Calculated properties

Task: estimate the PW91 result for Nb3Te4 (space group P63/m) (remark: doubtful: it includes the strain energy of another functional's geometry).
Answer: formation energy from the elements -0.41 eV per atom

Q: What does PET-OMat-S (machine-learned potential) give for Pb2Si2GeC3 (space group Fmm2) (remark: doubtful: it relaxed to a cell whose proportions differ from the given one's by over 8%)?
A: The formation energy from the elements is 0.74 eV per atom.

Task: estimate the SevenNet-l3i5 (machine-learned potential) result for ScInO3 (space group R3c).
Answer: formation energy from the elements -2.52 eV per atom

Q: What does PET-MAD-S 1.6 (machine-learned potential) give for Cs2NaScF6 (space group P4/mmm)?
A: The formation energy from the elements is -3.57 eV per atom.

Q: What does MACE-MPA-0 (machine-learned potential) give for Ba3Al3Si2Ge (space group R32)?
A: The formation energy from the elements is -0.42 eV per atom.

Q: What does SCAN give for beta-tantalum heminitride (remark: doubtful: it includes the strain energy of another functional's geometry)?
A: The formation energy from the elements is -0.97 eV per atom.
When Ta2N (P-31m) is measured, the formation enthalpy is -270.7 kJ/mol, or -0.9352 eV/atom (298.15 K, combustion bomb calorimetry).

Task: estimate the PET-OMat-S (machine-learned potential) result for NiPt3Si4 (space group Pm).
Answer: formation energy from the elements -0.61 eV per atom

Q: What does LAK give for HgZnSeTe (space group P3m1) (remark: doubtful: it includes the strain energy of another functional's geometry)?
A: The formation energy from the elements is -0.35 eV per atom.

Task: estimate the BLYP result for Sr3CdGe4Si (space group Cm) (remark: doubtful: it includes the strain energy of another functional's geometry).
Answer: formation energy from the elements -0.34 eV per atom

Q: What does PBE+D3(BJ) give for Ta3VSe8 (space group C2/m)?
A: The formation energy from the elements is -0.76 eV per atom.

Q: What does rev-vdW-DF2 give for a 2D slab of HfZr3Se8 (space group P-3m1) (1-layer-thick film) (remark: doubtful: it includes the strain energy of another functional's geometry)?
A: The formation energy from the elements is -1.30 eV per atom.

Q: What does PBE+D3 give for GaAl2Sb3 (space group P3m1) (remark: doubtful: it includes the strain energy of another functional's geometry)?
A: The formation energy from the elements is -0.15 eV per atom.

Q: What does PBEsol give for K3NaAg8S6 (space group Cm)?
A: The formation energy from the elements is -0.47 eV per atom.

Q: What does PBEsol give for TaNb4N5 (space group I4/m)?
A: The formation energy from the elements is -1.22 eV per atom.

Q: What does LDA give for ZrTiSe4 (space group P2/m)?
A: The formation energy from the elements is -1.27 eV per atom.

Task: estimate the PET-OMat-S (machine-learned potential) result for SrEuSiGe3 (space group Imm2).
Answer: formation energy from the elements -0.48 eV per atom